Computed values

| Formula | Symmetry | System | Functional | Remark | Calculated band gap [eV] | experiment |
|---|---|---|---|---|---|---|
| In₂GaAlAs₃P | Cm, monoclinic | ε_biax = +1% in the (001) plane | DD-RSH-CAM | - | 1.26 | - |
| Pt₂Au | I4/mmm, tetragonal | at the lattice parameters of Pt₂Pd | HISS | - | 0.00 | - |
| Co₃MgC | Pm-3m, cubic | at the lattice parameters of Co₃ZnC | PBEsol | - | 0.00 | - |
| Ga8Sb3As5 | I-4m2 | - | HSE06 | - | 0.58 | - |
| BiNbO₄ | I4₁/amd, tetragonal | - | DD-PBE0 | - | 4.21 | BiNbO4 (phase not stated): band gap 2.6 eV |
| PtZn2Al | P63/mmc | - | HSE06 | - | 0.00 | - |
| HgZn₃SeTe₃ | R3m, rhombohedral | - | HSE06 | - | 0.72 | - |
| TaWTi₂Si₄ | Pmm2, orthorhombic | - | PBEsol+DMFT | - | 0.00 | - |
| PbO₂ | C2/m, monoclinic | uniaxial strain ε = +2% along [010] | HSE06 | doubtful | 0.75 | unstrained PbO2 (β, P42/mnm): optical gap 1.7 eV |
| Ba₃Lu₄O₉ | R32, rhombohedral | ε_biax = -2% in the (0001) plane | PBEsol | - | 3.16 | unstrained Ba3Lu4O9 (R3): band gap 5.64 eV (powder, diffuse reflectance) |
| Ba₂MgCd₃Ge₄ | C222, orthorhombic | ε_biax = +0.5% in the (001) plane | PBEsol | - | 0.00 | - |
| AgBC4N4 | P-43m | - | HISS | - | 6.72 | - |